## Mo3ReS8 [P-6m2]
PBE+D3(BJ) results
remark: without LO-TO splitting
highest-frequency Γ mode without LO–TO splitting: 467 cm^-1

## SnHg$_2$S$_3$ [Immm, orthorhombic]
DFT (PBEsol) results
mass density: 8.059 g/cc
mean nearest-neighbour distance: 2.749 Å
lattice parameter a: 3.933 Å
unit-cell edge length b: 5.498 Å
lattice parameter c: 11.74 Å
mean Hg-site bond distance (CN = 6): 2.769 Å

## Sn$_3$GeSi$_2$N$_8$ [Pm, monoclinic], +1.5% strain along the [010] axis, no transverse cell relaxation
optB88-vdW results
conduction-band effective mass: 0.22 m₀

## CSi$_2$O$_6$ [C2, monoclinic]
rVV10 results
conduction-band effective mass: 0.51 m₀

## 2H-WSe$_2$ [P6$_3$/mmc, hexagonal]
DFT (LDA) results
mean atomic volume: 19 Å3/atom
lab value: volume 20.26 Å³/atom (diffraction)

## Mn$_2$HgSi [P4/mmm, tetragonal]
PET-OMat-S (machine-learned potential) results
remark: without LO-TO splitting
highest-frequency Γ mode without LO–TO splitting: 313 cm^-1

## Zr$_2$P$_2$ClBr, atomically thin sheet
hybrid DFT (HSE06) results
remark: doubtful: the step to a band edge, which was taken from another method's bands, may not hold here
E$_{vac}$ − E$_{VBM}$: 4.2 eV

## RbCuTaN$_2$ [P$\bar{4}$m2, tetragonal]
DFT (PBE) results
mean atomic volume: 19 Å3/atom

## Fe$_2$Ni [P$\bar{3}$m1, trigonal]
DFT (r2SCAN) results
remark: doubtful: it includes the strain energy of another functional's geometry
formation energy from the elements: 0.0 eV per atom

## purple plague (AuAl$_2$)
DFT (PBE) results
mean atomic volume: 19 Å3/atom
lab value: volume 18.00 Å³/atom (diffraction)

## Mn$_3$Rh$_3$Sn$_2$ [P4mm, tetragonal]
LAK results
calculated energy gap: 0.0 eV

## Mn$_3$Co$_3$Sn$_2$ [Amm2, orthorhombic], ε$_{biax}$ = -1% in the (001) plane
DFT (r2SCAN) results
remark: doubtful
E$_{strain}$: 1.734 meV atom⁻¹
mean in-plane stress (negative in compression): -1.961 GPa

## PbSnSSe [Pmm2, orthorhombic], -3% [001] uniaxial strain
AM05 results
calculated energy gap: 0.0 eV

## Zn$_2$SSe [P$\bar{4}$m2, tetragonal]
vdW-DF-C09 results
Voigt–Reuss–Hill shear modulus: 19.34 GPa
Hill Young's modulus E$_H$: 53.55 GPa
energy per atom referenced to the P3m1 structure: -4.39 meV atom⁻¹

## B11 TiCu, P = 12 GPa
DFT (r2SCAN) results
mean atomic volume: 13 Å3/atom
lab value: TiCu (P4/nmm) at ambient pressure: volume 14.22 Å³/atom (diffraction)

## Sr$_2$RuTaO$_6$ [P4/mmm, tetragonal]
SCAN results
density of electronic states g(E) within roughly 0.2 eV on either side of the Fermi level: 0.188 states/eV per atom
near-E$_F$ spin polarization: -81.94 %
max. atomic spin moment m$_s$: 0.784 μB

## CsPbBr$_2$I [P4/mmm, tetragonal], +0.8% [110] uniaxial strain
DFT (PBEsol) results
remark: without LO-TO splitting
highest-frequency Γ mode without LO–TO splitting: 88 cm^-1

## rutile SnO$_2$
DFT (PBEsol) results
remark: without LO-TO splitting
highest-frequency Γ mode without LO–TO splitting: 733 cm^-1
lab value: highest zone-centre phonon 777 cm⁻¹ (rutile, single crystal, B2g mode)

## SiPS$_3$, atomically thin sheet
optB86b-vdW results
conduction-band effective mass: 1.18 m₀

## GeSnO3 [Pm-3m]
rSCAN results
mean atomic volume: 13 Å3/atom

## Hg2Ge [Fm-3m]
PET-MAD-S 1.6 (machine-learned potential) results
formation energy from the elements: 0.3 eV per atom

## InGaAl2O6 [Cm], -1% biaxial strain in the (001) plane
PET-MAD-S 1.6 (machine-learned potential) results
mean atomic volume: 10 Å3/atom

## TlPbI3 [Cmcm]
PET-MAD-S 1.6 (machine-learned potential) results
mean atomic volume: 42 Å3/atom
lab value: volume 40.81 Å³/atom (diffraction)

## matlockite-type CaHBr, ε$_{biax}$ = +1% in the (001) plane
r2SCAN+D3(BJ) results
lowest zone-centre optic mode frequency (negative when imaginary): 86.16 cm^-1